With DFT-r2SCAN, we obtain for PdPt2AgO6 in Cmmm, #65 ((001) in-plane biaxial strain of +1.6%) a mean atomic volume of 11.9 Å^3/atom.

With PET-OMat-S (machine-learned potential), we obtain for MnNi5Fe2 in I4/mmm, #139 a lowest zone-center optical phonon frequency (negative if imaginary) of 147.6 1/cm.

Calculations on PtPd4Zn5 in P4/mmm, #123 with DFT-PBEsol yield a mean atomic volume of 13.8 Å^3/atom.

Calculations on K2GeF6 in P-3m1, #164 ((0001) in-plane biaxial strain of +2.4%) with DFT-PBEsol yield an ε(0) of 8.9.

Calculations on wurtzite ZnTe (under uniaxial strain of -2% in the [11-20] direction) with Stillinger-Weber (force field) yield a strain energy of 1.951 meV per atom and a uniaxial stress σ (positive in tension) of -1.116 GPa.

Calculations on ZrPd8 in I4/mmm, #139 (at p = 2 GPa) with GFN1-xTB (tight binding) yield a mean atomic volume of 16.3 Å^3/atom.

With DFT-r2SCAN, we obtain for tetragonal SrSi2 a calculated density of 3.493 g/cm^3, a mean NN distance of 2.613 angstrom, an a-axis length of 4.446 angstrom, a lattice parameter c of 13.84 angstrom and an average distance from the Sr site to its 12 nearest neighbors of 3.300 angstrom. In the lab, it shows a density of 3.51 g/cm³ (α-ThSi2 type, high-pressure high-temperature synthesised form, X-ray diffraction) and a = 4.438, c = 13.83 Å (α-ThSi2 type, high-pressure high-temperature synthesised form, X-ray diffraction).

Calculations on Fe3Ni2 in P4/mmm with DFT-r2SCAN yield a formation enthalpy of -0.07 eV per atom.

With r2SCAN-L, we obtain for Au5Si3 in P4/mmm, #123 (remark: doubtful: it includes the strain energy of another functional's geometry) a formation enthalpy of 0.32 eV per atom.

With MACE-MPA-0 (machine-learned potential), we obtain for IrRuO3 in Pm-3m, #221 an elastic stiffness c11 of 201.9 GPa, an elastic stiffness c12 of 176.4 GPa and an elastic stiffness c44 of -20.93 GPa.

Calculations on MnNi7 in Fm-3m, #225 (at p = 16 GPa) with MACE-MPA-0 (machine-learned potential) yield a mean atomic volume of 10.4 Å^3/atom.

With PET-OMat-S (machine-learned potential), we obtain for NaHg in Pmma, #51 (at 4 GPa, starting from the Pmma phase) a mean atomic volume of 22.3 Å^3/atom. Experiment gives NaHg (Cmcm) at ambient pressure a volume of 25.26 Å³/atom (diffraction).

Calculations on ZnN6 in C2, #5 ((010) plane strained biaxially by +2.4%, remaining dimensions unchanged) with DFT-r2SCAN yield a m_h* (harmonic average over directions) of 1.878 m_0, a strain energy of 1.018 meV per atom and a mean in-plane stress (negative in compression) of 1.033 GPa.

Calculations on Al3B3N3P2As in P1, #1 with PET-OMat-S (machine-learned potential) (remark: without LO-TO splitting) yield a top zone-centre optical mode of 1020 1/cm.

Calculations on Sc3GeN in Pm-3m, #221 (at p = 12 GPa) with DFT-PBEsol yield a DOS within ~0.2 eV of E_F of 0.509 states/eV per atom.

Calculations on Nb2Os3Sn2 in R3m, #160 (under uniaxial strain of -2% in the [0001] direction) with DFT-r2SCAN yield a mean atomic volume of 17.7 Å^3/atom.

With mTASK, we obtain for InAl3BAs5 in R3m, #160 a lowest photon energy hν with α ≥ 10 μm⁻¹ of 2.947 eV, a reflectivity at 589 nm of 24.17 %, an optical constant n at 589 nm of 2.931, a k (589 nm) of 0.093, an optical constant n at 193 nm of 2.361 and a k (193 nm) of 2.665.

With rev-vdW-DF2, we obtain for Li2GeI4 in I4/mmm, #139 (remark: without LO-TO splitting) a top zone-centre optical mode of 348 1/cm.

With DFT-PBEsol, we obtain for VGaS2 in R-3m a formation enthalpy of -0.72 eV per atom.

Calculations on RuPd3Ir2Si3 in Ima2, #46 with DFT-r2SCAN yield a formation enthalpy of -0.51 eV per atom.

Calculations on hexagonal C40 TiSi2 (under uniaxial strain of +1% in the [1-100] direction) with DFT-HSE06 yield a DOS within ~0.2 eV of E_F of 0.309 states/eV per atom, a strain energy of 1.370 meV per atom and a uniaxial stress σ (positive in tension) of 3.197 GPa.

With DFT-PBEsol, we obtain for Hf3Zr3CoBi2 in P-62m, #189 ((0001) plane strained biaxially by +1%, remaining dimensions unchanged) a calculated band gap of 0.00 eV.

Calculations on half-Heusler TiPtGe in F-43m (+2.4% biaxial strain in the (110) plane) with B3PW91 yield a calculated direct gap E_g,dir of 2.718 eV.

Calculations on NbZrW2C4 in P2/m, #10 with DFT-r2SCAN yield a formation enthalpy of -0.39 eV per atom.

With DFT (LDA), we obtain for Ti2MnIn in P4/mmm (at 4 GPa) a mean atomic volume of 14.7 Å^3/atom.

Calculations on Pt2CuAl in P2/m, #10 (under uniaxial strain of +2% in the [001] direction) with MACE-MPA-0 (machine-learned potential) yield a strain energy of 2.464 meV per atom and a uniaxial stress σ (positive in tension) of 2.732 GPa.

Calculations on Al4SiC4 in P63mc, #186 ((0001) plane strained biaxially by -3%, remaining dimensions unchanged) with DFT-PBEsol yield a m_h* (harmonic average over directions) of 1.051 m_0, a strain energy of 34.79 meV per atom and a mean in-plane stress (negative in compression) of -16.92 GPa.

Calculations on PtFe4Ni3 in C2, #5 (under uniaxial strain of +4.5% in the [100] direction) with DFT-r2SCAN yield a magnetic moment per atom of 1.75 μ_B/atom.

Calculations on Sc2AuIn in P4/mmm, #123 with DFT-PBEsol yield a lowest zone-center optical phonon frequency (negative if imaginary) of 72.16 1/cm.

Calculations on WRu5Si4 in P4/mmm, #123 with r2SCAN+rVV10 (remark: doubtful: it includes the strain energy of another functional's geometry) yield a formation enthalpy of -0.54 eV per atom.

Calculations on Cs2LaYO4 in P2/m, #10 with DFT (LDA) yield a m_h* (harmonic average over directions) of 1.062 m_0 and a median optical excitation energy of 8.300 eV.

Calculations on CaFeTeO6 in P312 (spins up-up-down) with DFT-r2SCAN (remark: doubtful) yield a ΔE vs. the FM-start solution of 72.24 meV per Fe atom.